DFT results

body-centered cubic W
functional: LDA
cell volume per atom: 15.4 Å³ per atom
experimental value: volume 15.85 Å³/atom (diffraction)

fluorite-type LuH2
functional: revPBE
cell volume per atom: 10.8 Å³ per atom
experimental value: volume 10.62 Å³/atom (diffraction)

mullite-type Bi2Ga4O9
functional: vdW-DF-cx
cell volume per atom: 13.1 Å³ per atom
experimental value: volume 12.95 Å³/atom (300 K, diffraction)

CaMgSi (Pnma, no. 62)
functional: HSE06
cell volume per atom: 22.8 Å³ per atom
experimental value: volume 22.93 Å³/atom (296 K, diffraction)